Computed values

crystal & space group & system & method & remark & result & experiment \\
\hline
Zn2GeS4 & I-4 & temperature: 300, grain: 20 & r2SCAN & - & lattice thermal conductivity along c at 300 K by the Boltzmann equation in r2SCAN 10.39 W/(m K) & - \\
antifluorite dipotassium monoxide & - & - & r2SCAN & - & density 2.43 g/cm³; energy above competing phases -194 meV/atom; cohesive energy 2.68 eV/atom & density = 2.32 g/cm³ (cubic, 298 K), cohesive energy = 2.7338 eV per atom (0 K) \\
NaInSe2 & R-3m & - & r2SCAN & - & lattice thermal conductivity in its best direction at 300 K by the Boltzmann equation in r2SCAN 2.31 W/(m K) & - \\
CuIn2AsTe2 & I-4m2 & - & r2SCAN & - & calculated least direct gap 0.09 eV & - \\
YCu9Ga2 & I41/amd & - & r2SCAN & - & phonon-limited resistivity at 300 K along the best direction in r2SCAN 29.03 μΩ cm & - \\
Na2CdSn3O8 & R-3m & - & Boltzmann equation in the hybrid HSE06 & - & share of the lattice thermal conductivity that is tunnelling between modes at 300 K by the Boltzmann equation in HSE06 2.69 %; ratio of the lattice thermal conductivity in HSE06 at 300 K in the best direction to that in the worst 1.21; lattice thermal conductivity in HSE06 at 300 K in the worst direction 9.96 W/(m K); mean width of the phonons, as a share of their frequency, in HSE06 at 300 K 1.7 %; mean lattice thermal conductivity at 300 K by the Boltzmann equation in HSE06 11.36 W/(m K) & - \\
La2Ni3Ge & R-3m & - & r2SCAN & - & volume 17.4 Å³ per atom & - \\
YFe2Al10 & Cmcm & - & LDA & - & formation energy -0.38 eV per atom & - \\
Nb5Ge3 & P63/mcm & - & r2SCAN+rVV10 & - & volume 16.8 Å³ per atom & - \\
Sc4CoRu3 & I4/mmm & - & r2SCAN & - & shear modulus 59 GPa; Young's modulus 154 GPa & - \\
Sc3Ir2In3 & P-62m & - & the Boltzmann equation for a metal (r2SCAN, scaled by Ziman's formula, with PBEsol's spin-orbit correction) & - & phonon-limited resistivity at 77 K by Ziman's formula in r2SCAN, with any correction for spin-orbit coupling 5.71 μΩ cm & - \\
Cr2Rh2N & P4/mmm & - & r2SCAN & - & formation energy -0.18 eV per atom & - \\
Fe2Zn & P-3m1 & (11-20) surface plane & r2SCAN+rVV10 & - & work function 4.77 eV & - \\
CaFeO2 & P-421m & - & HSE06, on the structure from r2SCAN, of the electrons alone, at long wavelengths & - & birefringence 0.166; refractive index 2.172 & - \\
barium superoxide (Ba(O2)2) & C2/c & - & r2SCAN & the magnetic order is undecided & largest atomic moment 0.42 μB; magnetisation 0.32 T; size of the spin polarisation at Fermi level 100 %; lead of parallel spins over the best other order 3 meV per magnetic atom & - \\
Sr5Ga6O14 & P21/c & - & r2SCAN & - & net magnetic moment 0.00 μB per atom & - \\
MnWO4 & P2/c & - & r2SCAN+U, with HSE06's ε∞ & - & highest vibration at Γ, with the longitudinal shift 887 cm⁻¹ & - \\
Cs2K2Cd3O5 & P-1 & temperature: 300, mass of: Cs, mass: 39.1 & Boltzmann equation in r2SCAN, with Cs's mass set to 39.1 & - & share of the lattice thermal conductivity that is tunnelling between modes at 300 K by the Boltzmann equation in r2SCAN, with one element's mass changed 31.30 %; share of the heat-carrying phonons' scattering that is by four-phonon collisions at 300 K by the Boltzmann equation in r2SCAN, with one element's mass changed 11.4 %; free path beyond which half of the heat is carried at 300 K by the Boltzmann equation in r2SCAN, with one element's mass changed 14.8 nm; lattice thermal conductivity along a at 300 K by the Boltzmann equation in r2SCAN, with one element's mass changed 1.09 W/(m K); lattice thermal conductivity along b at 300 K by the Boltzmann equation in r2SCAN, with one element's mass changed 1.02 W/(m K); lattice thermal conductivity along c at 300 K by the Boltzmann equation in r2SCAN, with one element's mass changed 1.27 W/(m K) & - \\
Ba3NiO4 & Pbam & - & HSE06 & - & calculated band gap 1.72 eV & - \\
NaLaScSbO6 & Pc & - & r2SCAN with the gap of HSE06, with independent particles & - & film's extinction coefficient k at 193 nm 0.29; film's refractive index n at 193 nm 2.78 & - \\
Mn5O8 & C2/m & - & r2SCAN+U & without scattering by spins & lattice thermal conductivity along a at 300 K by the Boltzmann equation in r2SCAN+U 10.90 W/(m K); lattice thermal conductivity along b at 300 K by the Boltzmann equation in r2SCAN+U 15.14 W/(m K); lattice thermal conductivity along c at 300 K by the Boltzmann equation in r2SCAN+U 16.38 W/(m K); lattice thermal conductivity in its best direction at 300 K by the Boltzmann equation in r2SCAN+U 16.47 W/(m K); mean lattice thermal conductivity with one isotope of each element at 300 K by the Boltzmann equation in r2SCAN+U 13.75 W/(m K) & - \\
Y3Ni2Ga7 & Cmmm & - & r2SCAN & - & resistivity at 300 K of a square wire 8 nm wide in r2SCAN, with any correction for spin-orbit coupling 33.3 μΩ cm; Drude lifetime of the electrons at 300 K in r2SCAN, with any correction for spin-orbit coupling 8.4 fs; phonon-limited resistivity at 77 K by Ziman's formula in r2SCAN, with any correction for spin-orbit coupling 5.82 μΩ cm; plasma energy in r2SCAN, with any correction for spin-orbit coupling 4.25 eV; rise of the phonon-limited resistivity with temperature at 300 K 0.353 % per K; ratio of the highest to the lowest resistivity by direction in r2SCAN, with any correction for spin-orbit coupling 3.49 & - \\
La(CN2)Cl & P21/m & - & r2SCANh & - & calculated least direct gap 4.92 eV; calculated band gap with spin-orbit coupling 4.53 eV; density 4.44 g/cm³; energy above competing phases -49 meV/atom & - \\
CuPS & Pnma & - & r2SCAN & without scattering by electrons & mean lattice thermal conductivity with one isotope of each element at 300 K by the Boltzmann equation in r2SCAN 10.05 W/(m K) & - \\
TiCd & P4/nmm & - & r2SCAN & - & root-mean-square Fermi velocity 4.57 10⁵ m/s; plasma frequency along a 4.41 eV; plasma frequency along b 4.41 eV; plasma frequency along c 3.78 eV & - \\
MgIn2GeN4 & Pmn21 & - & HSE06 & - & calculated least direct gap 2.20 eV & - \\
Y4As3 & R-3m & - & r2SCAN+D4 & - & volume 26.6 Å³ per atom & - \\
HfFeGe & P-62m & j: 0.4, double counting: fixed, bands: r2scan, kelvin: 600 & r2SCAN+DMFT at 600 K with J = 0.4 eV and a fixed double counting & with mostly assumed scattering & paramagnet's electronic thermal conductivity at 600 K by DMFT 9.4 W/(m K) & - \\
CdSnO3 & Pnma & - & HSE06 & - & calculated least direct gap 2.57 eV & band gap = 3.0 eV (powder) \\
Ca2NiO4 & I4/mmm & - & r2SCAN & - & density 4.27 g/cm³; energy above competing phases 65 meV/atom; cohesive energy 5.12 eV/atom; states at Fermi level 0.45 per eV per atom & - \\
Mg6TeS5 & C2/m & - & Boltzmann equation in the hybrid HSE06 & - & share of the lattice thermal conductivity that is tunnelling between modes at 300 K by the Boltzmann equation in HSE06 22.75 %; ratio of the best direction's lattice thermal conductivity to the worst's at 300 K by the Boltzmann equation in HSE06 1.31; lattice thermal conductivity in its worst direction at 300 K by the Boltzmann equation in HSE06 1.71 W/(m K); mean width of the phonons, as a share of their frequency, at 300 K by the Boltzmann equation in HSE06 4.53 %; mean lattice thermal conductivity in HSE06 at 300 K 2.04 W/(m K) & - \\
Sc7Co2Te2 & Imm2 & (010) surface plane & r2SCAN & - & surface energy 0.81 J/m² & - \\